Simulation summary

Task: estimate the r2SCAN+rVV10 result for PbHfNAs [P3m1].
Answer: density of states within about 0.2 eV of the Fermi energy 0.343 states/eV per atom and Fermi velocity averaged over the Fermi surface 8.322 10⁵ m/s

Task: estimate the PET-MAD-S 1.6 (machine-learned potential) result for InS [Pm-3m].
Answer: energy difference ΔE with respect to the I4/mcm phase 354.8 meV atom⁻¹

Task: estimate the PBEsol result for ThSbS [P4/nmm].
Answer: lowest optical phonon frequency at Γ (imaginary shown as negative) 62.71 cm^-1

Q: What does r²SCAN give for SnGe3O8 [C2/m] (-0.5% (001) biaxial strain)?
A: The calculated lowest direct band-gap energy E_dir is 1.575 eV.

Q: What does rSCAN give for KNaBr2 [P-3m1]?
A: The calculated lowest direct band-gap energy E_dir is 4.822 eV.

Task: estimate the LDA result for WSiGe2 [P-4m2].
Answer: atomic volume 22 Å^3/atom

Task: estimate the PBE result for the platinum nickel silicide PtNi4Si5 [P4/mmm].
Answer: atomic volume 12 Å^3/atom

Q: What does Tersoff (force field) give for Ge2Si [I-4m2] (+2% (110) biaxial strain) (remark: without LO-TO splitting)?
A: The highest optical phonon frequency at Γ is 426 cm^-1.

Q: What does LDA give for HfNb2TiO8 [Cmm2] (+4.5% biaxial strain in the (010) plane, other dimensions held) (remark: doubtful: the average over energy may be far from the value at the Fermi level itself, and can even change the other way)?
A: The density of states within about 0.4 eV of the Fermi energy is 0.527 states/eV per atom.

Q: What does HSE06@PBE give for Li2BiNbO6 [R-3]?
A: The calculated lowest direct band-gap energy E_dir is 2.984 eV.

Task: estimate the r²SCAN result for Nb3RuCN2 [I4mm] (2 GPa).
Answer: volumetric change -0.670 %

Task: estimate the GFN1-xTB (tight binding) result for 4H-germanium [P6_3/mmc] (-3% (0001) biaxial strain).
Answer: elastic strain energy 20.64 meV atom⁻¹ and mean in-plane stress (negative in compression) -4.671 GPa

Q: What does PBE give for SiO2 [P6422] (-2.4% biaxial strain in the (0001) plane, other dimensions held)?
A: The m_e* is 0.54 mₑ.
When SiO2 (amorphous) is measured, the electron mass is 0.5 m_e (film, tunnelling effective mass, thermally grown thin oxide, Fowler-Nordheim tunnelling).

Q: What does LDA give for InGaO3 II (-3% (11-20) biaxial strain)?
A: The m_e* is 0.22 mₑ.

Q: What does GW (G0W0 from PBE) give for the titanium tin oxide Ti2SnO6 [C222]?
A: The calculated band gap is 5.5 eV.

Q: What does SevenNet-l3i5 (machine-learned potential) give for Zr2PtNiSi4 [Pm]?
A: The lowest optical phonon frequency at Γ (imaginary shown as negative) is 97.17 cm^-1.

Q: What does PBE give for wurtzite cadmium telluride [P6_3mc] (-3% (0001) biaxial strain, out-of-plane dimension fixed) (remark: doubtful)?
A: The ⟨ε_∞⟩ is 8.628 and the static refractive index n(0) averaged over directions is 2.937.
As measured, unstrained CdTe (F-43m) has a refractive index of 2.84 (single crystal, infrared). As measured, unstrained CdTe (phase not stated) has an electronic permittivity of 7.2 (80 K).

Q: What does PBEsol give for Cd2SeTe [P4/mmm] (1.5 GPa)?
A: The compression modulus is 70 GPa.

Q: What does PBE0@PBE give for lanthanum aluminate [I4/mcm] (+2% (001) biaxial strain)?
A: The calculated band gap is 6.1 eV.
In experiments on unstrained LaAlO3 (perovskite), the band gap is 5.6 eV (d-state bandgap).

Task: estimate the HSE03 result for the yttrium scandium aluminum nitride Y2ScAlN4 [P2/m] (6 GPa).
Answer: calculated lowest direct band-gap energy E_dir 0.991 eV

Task: estimate the PBEsol result for Li2Sr6SbAsO12 [R-3] (-1.6% (11-20) biaxial strain).
Answer: atomic volume 13 Å^3/atom

Q: What does LDA give for Mn2AuIn [P4/mmm]?
A: The density of states within about 0.4 eV of the Fermi energy is 0.635 states/eV per atom and the largest local magnetic moment (spin contribution) is 3.310 μB.

Task: estimate the WC result for InAlSb2 [P3m1] (-0.5% biaxial strain in the (0001) plane).
Answer: m_e* 0.04 mₑ

Task: estimate the PET-OMAD-S+D3(BJ) (machine-learned potential) result for In2SeS [P-6m2].
Answer: stiffness matrix element C44 13.58 GPa and Hill-averaged Poisson ratio 0.292

Q: What does LDA give for Heusler MnCo2Sb [Fm-3m]?
A: The Fermi velocity averaged over the Fermi surface is 2.661 10⁵ m/s and the largest local magnetic moment (spin contribution) is 3.314 μB.

Task: estimate the PBEsol result for gadolinium cuprate [I4/mmm] (uniaxial [110] strain of -0.5%).
Answer: ⟨ε_⊥⟩ 0.114 %

Q: What does SevenNet-l3i5 (machine-learned potential) give for Zn4STe3 [Pmm2]?
A: The Hill-averaged shear modulus G_H is 20.21 GPa, the Young's modulus E in the Hill approximation is 53.36 GPa, the Hill-averaged Poisson ratio is 0.320, the longitudinal wave velocity of the polycrystalline aggregate is 3.836 km s⁻¹, the transverse wave speed c_T in a polycrystalline solid is 1.974 km s⁻¹ and the θ_D^el is 219.2 K.

Task: estimate the PBEsol result for the barium strontium hafnium oxide BaSrHf2O6 [P4/mmm] (+1% (100) biaxial strain) (remark: doubtful).
Answer: reciprocal of the direction-averaged inverse hole effective mass 1.204 mₑ

Task: estimate the PET-OMAD-S (machine-learned potential) result for bismuth oxyselenide [I4/mmm] (+3.6% (110) biaxial strain) (remark: without LO-TO splitting).
Answer: highest optical phonon frequency at Γ 435 cm^-1

Task: estimate the r²SCAN result for antifluorite Mg2Sn [Fm-3m].
Answer: atomic volume 26 Å^3/atom
Experiment gives it a volume of 25.80 Å³/atom (diffraction).

Q: What does GFN1-xTB (tight binding) give for SnSi7C8 [Pm] (+4.5% shear, axes [010] and [001])?
A: The reciprocal of the direction-averaged inverse hole effective mass is 1.112 mₑ, the elastic strain energy is 7.457 meV atom⁻¹ and the shear stress σ_s is 4.612 GPa.

Task: estimate the PET-OMat-S (machine-learned potential) result for Cu2SSe [P3m1] (at 15 GPa).
Answer: atomic volume 16 Å^3/atom